First-principles data

With r2SCAN meta-GGA, we obtain for β-Ag2CO3 a band gap pressure coefficient of 12.6 meV/GPa, a calculated V(dE_g/dV) of -0.66 eV, a calculated aV (lowest direct gap) of -0.66 eV and a hydrostatic bulk modulus of 52.2 GPa.
With r2SCAN meta-GGA, we obtain for Ag2SrSiSe2S2 [No. 5] a band gap pressure coefficient of -34.1 meV/GPa, a calculated V(dE_g/dV) of 1.39 eV, a calculated aV (lowest direct gap) of 2.20 eV and a hydrostatic bulk modulus of 40.8 GPa.
Calculations on BSe [No. 160] with r2SCAN+rVV10 yield a band gap pressure coefficient of -172 meV/GPa, a calculated V(dE_g/dV) of 5.14 eV and a hydrostatic bulk modulus of 30.0 GPa.
With r2SCAN+U, we obtain for Sr2MnO4 [P21/c] a band gap pressure coefficient of 9.5 meV/GPa, a calculated V(dE_g/dV) of -0.75 eV, a calculated aV (lowest direct gap) of -0.93 eV, a d ln M/d ln V of 0.16 and a hydrostatic bulk modulus of 78.9 GPa. In the lab, Sr2MnO4 (layered perovskite, I4/mmm) shows a bulk modulus of 129 GPa (quoted from earlier high-pressure experiment).
With r2SCAN+rVV10, we obtain for SrBaTe4 [No. 125] a band gap pressure coefficient of -16.5 meV/GPa, a calculated V(dE_g/dV) of 0.58 eV, a calculated aV (lowest direct gap) of 1.71 eV and a hydrostatic bulk modulus of 34.8 GPa.
With r2SCAN meta-GGA, we obtain for HoHP4O12 [No. 14] (remark: 4f levels left out) a band gap pressure coefficient of 78.5 meV/GPa, a calculated V(dE_g/dV) of -2.91 eV, a calculated aV (lowest direct gap) of -3.55 eV and a hydrostatic bulk modulus of 37.1 GPa.
With r2SCAN+rVV10, we obtain for C7H6N6O2 [No. 2] a band gap pressure coefficient of -87.5 meV/GPa, a calculated V(dE_g/dV) of 1.36 eV, a calculated aV (lowest direct gap) of 1.40 eV and a hydrostatic bulk modulus of 15.5 GPa.
Calculations on C3H5N4NaO6 [No. 14] with r2SCAN+rVV10 yield a band gap pressure coefficient of -209 meV/GPa, a calculated V(dE_g/dV) of 4.16 eV, a calculated aV (lowest direct gap) of 4.80 eV and a hydrostatic bulk modulus of 20.0 GPa.